- Si₂SrYZn₂ in P3̄m1: DFT-r2SCAN density of states within about 0.2 eV of the Fermi level 0.395 states/eV per atom, Drude plasma energy (mean over directions) 2.772 eV, Drude plasma energy (in the basal plane) 3.325 eV, Drude plasma energy (along c) 0.972 eV, resistivity times mean free path, ρλ (mean over directions) 28.40 10⁻¹⁶ Ω m², resistivity times mean free path, ρλ (in the basal plane) 20.29 10⁻¹⁶ Ω m²
- IrMn in Pmma: DFT-PBEsol volume 12.4 Å³/atom; vs experiment: IrMn (P4/mmm): volume = 13.53 Å³/atom (diffraction)
- ordered In₂Se₁.₅S₁.₅ in Cm: DFT (LDA) (remark: doubtful: it includes the strain energy of another functional's geometry) formation energy -0.55 eV/atom
- ordered Mg₀.₅Cd₀.₅Te in Cm: DFT-r2SCAN highest zone-centre vibration of the computed cell 259.1 cm⁻¹
- ordered Sr₀.₅Ca₁.₅Pb₃Ga in R3m: MS-PBEl formation energy -0.35 eV/atom
- C₄N₄PbS₄Sr in C2: SevenNet-l3i5 (machine-learned potential) (remark: without LO-TO splitting) highest zone-center phonon frequency 2049 cm-1
- HgZnSe2 in P-4m2: HLE17 mean electron effective mass 0.08 m_e
- BaSrPd2Si2Ge4 in Amm2: DFT-PBEsol longitudinal speed of sound in a polycrystal 4.663 km/s, transverse speed of sound in a polycrystal 2.538 km/s, elastic Debye temperature 310.8 K
- Au₅PSi in P4/mmm: DFT-r2SCAN density of states within about 0.2 eV of the Fermi level 0.296 states/eV per atom
- ordered GaAs₀.₂Sb₀.₈ in I4̄m2: DFT-PBEsol lowest optical phonon at the zone centre (negative if imaginary) 44.73 cm⁻¹, mean lattice thermal conductivity at 300 K 18.39 W/(m K), lattice thermal conductivity across the c axis at 300 K 20.19 W/(m K), mean lattice thermal conductivity at 300 K with a single isotope of each element 18.72 W/(m K)
- MgPb2S3 in Immm: PET-OMat-S (machine-learned potential) formation energy -0.78 eV/atom
- GaNi₂Zn in P4/mmm: DFT-PBEsol resistivity times mean free path, ρλ (mean over directions) 7.115 10⁻¹⁶ Ω m², resistivity times mean free path, ρλ (in the basal plane) 7.072 10⁻¹⁶ Ω m², resistivity times mean free path, ρλ (along c) 7.204 10⁻¹⁶ Ω m², Poisson's ratio (Hill average) 0.395